FeO [I4/mmm] was studied in HSE03 (remark: not the ground state), where its computed energy band gap equals 0.00 eV.

orthorhombic Mo4Co2NiAg [No. 25] was studied in r2SCAN+rVV10, where its density of electronic states g(E) within roughly 0.4 eV on either side of the Fermi level equals 0.833 states/eV per atom.

Within r2SCAN meta-GGA, cubic MnRu2Li [No. 225] (remark: not the ground state; doubtful) is found to have a B0 of 150 GPa.

Within r2SCAN meta-GGA, rhombohedral In2PbZrO6 [No. 146] is found to have a density of 7.477 g cm⁻³, a mean nearest-neighbor separation of 2.145 angstrom, a cell parameter a of 5.675 angstrom, a lattice constant c of 14.91 angstrom and a mean distance between the indium site and the 6 closest atoms of 2.201 angstrom.

tetragonal Mg2GdCu [No. 139] was studied in HSE12s, where its density of electronic states g(E) within roughly 0.4 eV on either side of the Fermi level equals 0.470 states/eV per atom, its Hill-averaged shear modulus GH equals 12.12 GPa, its polycrystalline Young's modulus (Hill) equals 33.24 GPa, its Γ-point frequency of the computational cell's topmost phonon branch equals 239.2 1/cm, its maximum site-projected spin moment equals 7.426 Bohr magnetons and its isotropic Poisson ratio (VRH) equals 0.371.

Within DFT (PBEsol), Fe3Co3Ni2 [P4mm] is found to have a formation enthalpy of 0.01 eV atom⁻¹.

PtZnC4N4 [P42/mcm] (at 3 GPa) was studied in MS2, where its electron band mass equals 1.63 mₑ.

Mg2SnO4 [C2/m] (+1.5% uniaxial strain along [100], other dimensions held) was studied in RS-DDH, where its computed energy band gap equals 5.00 eV.

Within DFT (PBEsol), tetragonal HfFeBC [No. 129] (+4.5% isotropic strain within the (001) plane) (remark: not the ground state) is found to have a cell parameter a of 3.437 angstrom, a lattice constant c of 7.421 angstrom, a density of 9.741 g cm⁻³, a mean nearest-neighbor separation of 1.829 angstrom, a shortest Hf–neighbor distance in the first coordination shell of 2.149 angstrom and a longest center-to-vertex distance in the Hf coordination polyhedron of 2.438 angstrom.

Within MACE-MPA-0 (machine-learned potential), Mg5FeNi2O8 [P4/mmm] (remark: not the ground state) is found to have an average volume per atom of 9.8 Å3/atom.

Ta3WTi2C6 [P-3m1] (-0.5% uniaxial strain along [11-20]) was studied in r2SCAN meta-GGA, where its average volume per atom equals 10.6 Å3/atom.

hexagonal WMo3Se8 [No. 187] (-2% isotropic strain within the (0001) plane) was studied in r2SCAN+D3(BJ), where its average volume per atom equals 19.9 Å3/atom.

monoclinic Na6CrFeSi2C2O14 [No. 6] was studied in MN12-SX (remark: not the ground state), where its maximum site-projected spin moment equals 4.305 Bohr magnetons.

Within PET-MAD-S 1.6 (machine-learned potential), tetragonal LiAgIn2Se4 [No. 82] is found to have an average volume per atom of 27.1 Å3/atom.

Within SCAN+rVV10, tetragonal CsNa2VO4 [No. 121] is found to have a computed energy band gap of 3.93 eV.

Within r2SCAN meta-GGA, tetragonal Rh3Ga [No. 139] is found to have a formation enthalpy of -0.35 eV atom⁻¹.

trigonal In5GaP6 [No. 156] (+2% isotropic strain within the (0001) plane) was studied in r2SCAN meta-GGA, where its computed minimum direct energy gap equals 0.671 eV.

Within DFT (PBEsol), AlGa2N3 [Cmc21] (-1.5% uniaxial strain along [001]) is found to have an average volume per atom of 11.0 Å3/atom.

rhombohedral Co2Al5 [No. 166] (FM) was studied in DFT (PBEsol), where its density of electronic states g(E) within roughly 0.4 eV on either side of the Fermi level equals 0.631 states/eV per atom, its degree of spin polarisation around EF equals -16.75 % and its maximum site-projected spin moment equals 0.547 Bohr magnetons.

trigonal MgCd3S3Te [No. 156] was studied in DFT-LDA (remark: doubtful: the gap is so narrow that the bands may be crossed or inverted), where its computed energy band gap equals 0.02 eV.

Measurements on Cu2ZnSiS4 (Pmn21) find a volume of 18.26 Å³/atom (296 K, diffraction). Within HSE06 hybrid DFT, Cu2ZnSiS4 [Pmn21] is found to have an average volume per atom of 18.3 Å3/atom.

orthorhombic Mg2IrRhZn4 [No. 38] was studied in r2SCAN+D3(BJ)-ATM+SOC (remark: doubtful: it includes the strain energy of another functional's geometry), where its formation enthalpy equals -0.25 eV atom⁻¹.

rhombohedral Ga4AlAsN6 [No. 146] was studied in DFT (PBEsol), where its computed minimum direct energy gap equals 1.556 eV.

monoclinic In4Ga4SeSTe6 [No. 6] was studied in r2SCAN meta-GGA (remark: doubtful: it includes the strain energy of another functional's geometry), where its formation enthalpy equals -0.32 eV atom⁻¹.